Simulation summary

With PBEsol, we obtain for Li2ZnAl (Fm-3m) (remark: without LO-TO splitting) a highest Γ-point phonon frequency of 397 1/cm.

Calculations on a sheet of HfSeTe (in-plane strain: +1.2%, biaxial) with r2SCAN yield an E<sub>vac</sub> − E<sub>VBM</sub> of 5.02 eV.

With PBEsol, we obtain for InScAl₂N₄ (Pm) (using the InGaAl₂N₄ cell parameters) a m<sub>e</sub>* of 0.27 mₑ.

With SevenNet-l3i5 (machine-learned potential), we obtain for RbMg2BO3F2 (R32) (remark: without LO-TO splitting) a highest Γ-point phonon frequency of 1239 1/cm.

Calculations on alpha-zirconium (P6<sub>3</sub>/mmc, hexagonal) (-0.5% uniaxial deformation along [0001]) with PBE yield a volume of 23.4 Å3/atom. In the lab, unstrained Zr (P63/mmc) shows a volume of 23.28 Å³/atom (diffraction).

With PET-OMAD-S (machine-learned potential), we obtain for trigonal Hf<sub>2</sub>Zr<sub>3</sub>VN<sub>6</sub> (P3m1, trigonal) a softest optical mode frequency at q = 0 (negative if unstable) of 67.98 1/cm.

With PBEsol, we obtain for CuAl (P-6m2) (-2.25% uniaxial strain along [0001], other dimensions held) an electronic density of states near the Fermi level (within about 0.2 eV) of 0.248 states/eV per atom and a mean Fermi speed of 8.368 10⁵ m/s.

With LDA, we obtain for orthorhombic ordered Mg<sub>0.4</sub>Hg<sub>0.6</sub>Te (Imm2, orthorhombic) ([100]–[010] shear strain: +0.75%) a m<sub>e</sub>* of 0.03 mₑ.

Calculations on monoclinic WMoS<sub>2</sub>Se<sub>2</sub> (Pm, monoclinic) (under uniaxial strain of +4.5% in the [100] direction, other dimensions fixed) with PBE+D3(BJ) yield a computed band-gap energy of 0.70 eV. In the lab, WMoS2Se2 (alloy, P63/mmc) shows an optical gap of 1.74 eV (nanostructure, UV-Vis absorbance).

Calculations on tetragonal La<sub>2</sub>FeAlO<sub>6</sub> (P4/mmm, tetragonal) with WC yield an electronic density of states near the Fermi level (within about 0.2 eV) of 0.261 states/eV per atom and a spin polarisation near the Fermi level of -57.70 %.

Calculations on tetragonal Ti<sub>2</sub>Ru<sub>4</sub>IrAl<sub>3</sub> (P4mm, tetragonal) with PET-OMat-S (machine-learned potential) yield a ΔH<sub>f</sub> of -0.79 eV atom⁻¹.

Calculations on trigonal Pb<sub>4</sub>S<sub>2</sub>SeTe (P3m1, trigonal) with PET-OMat-S (machine-learned potential) yield a softest optical mode frequency at q = 0 (negative if unstable) of 22.46 1/cm.